When NaCl-type rubidium bromide (on the r2SCAN+rVV10 structure) is calculated with DFT-r2SCAN, the electronic contribution to the dielectric constant is 2.45. In the lab, it shows an electronic permittivity of 2.33 (rock-salt, square of optical refractive index).
We ran DFT (LDA) on alpha-dibismuth trimolybdenum dodecaoxide and found that its electronic contribution to the dielectric constant is 6.04.
We ran r2SCAN+U with independent particles and G0W0's gap on RbCoF3 (Pm-3m) (on the r2SCAN+U structure) and found that its electronic contribution to the dielectric constant is 2.31. As measured, it has an electronic permittivity of 2.18 (infrared reflectivity fit).
When Dy3Ga5O12 (Ia-3d) is calculated with B3LYP, the electronic contribution to the dielectric constant is 3.68.
We ran DFT-r2SCAN on Y3Ga5O12 garnet (on the r2SCAN+rVV10 structure) and found that its electronic contribution to the dielectric constant is 3.83. As measured, it has an electronic permittivity of 3.72 (garnet).
We ran HSEsol on B1 lithium chloride and found that its electronic contribution to the dielectric constant is 2.91. When LiCl (Fm-3m) is measured, the electronic permittivity is 2.75.
We ran DFT-PBE on columbite manganese niobate and found that its electronic contribution to the dielectric constant is 6.97.
We ran DFT-r2SCAN on YInO3 (P63cm) (on the r2SCAN+rVV10 structure) and found that its electronic contribution to the dielectric constant is 4.05.